First-principles data

1. LaAuCu4 (F-43m): PBEsol (remark: doubtful) density of electronic states g(E) within roughly 0.2 eV on either side of the Fermi level 0.489 states/eV per atom
2. GdC2 (C2/m): PET-OMat-S (machine-learned potential) lowest optical phonon frequency at Γ (imaginary shown as negative) 94.16 1/cm
3. La3Pd2Ge4 (C2/m), +1% uniaxial strain along [010]: r²SCAN calculated band gap 0.00 eV
4. NiRh3Co4 (P4mm), -1.5% uniaxial strain along [110]: PBEsol total magnetic moment per atom 0.92 μ_B/atom
5. MnP-type PdSi (Pnma), at 4.5 GPa: PET-OMat-S (machine-learned potential) atomic volume 14.6 Å3/atom; vs measured: PdSi (Pnma) at ambient pressure: volume = 14.51 Å³/atom (diffraction)
6. stannite Cu2CdSnTe4, +1.5% uniaxial strain along [100]: r2SCAN0 calculated band gap 1.39 eV
7. ZrPtGe (Pnma), +1% biaxial strain in the (001) plane, other dimensions held: PET-OMat-S (machine-learned potential) E(ε) − E(0) 3.853 meV per atom, avg. in-plane stress (+ = tension) 3.447 GPa
8. ScInS2 (R-3m): LDA (remark: doubtful: the gap is so narrow that the bands may be crossed or inverted) calculated smallest direct gap 0.941 eV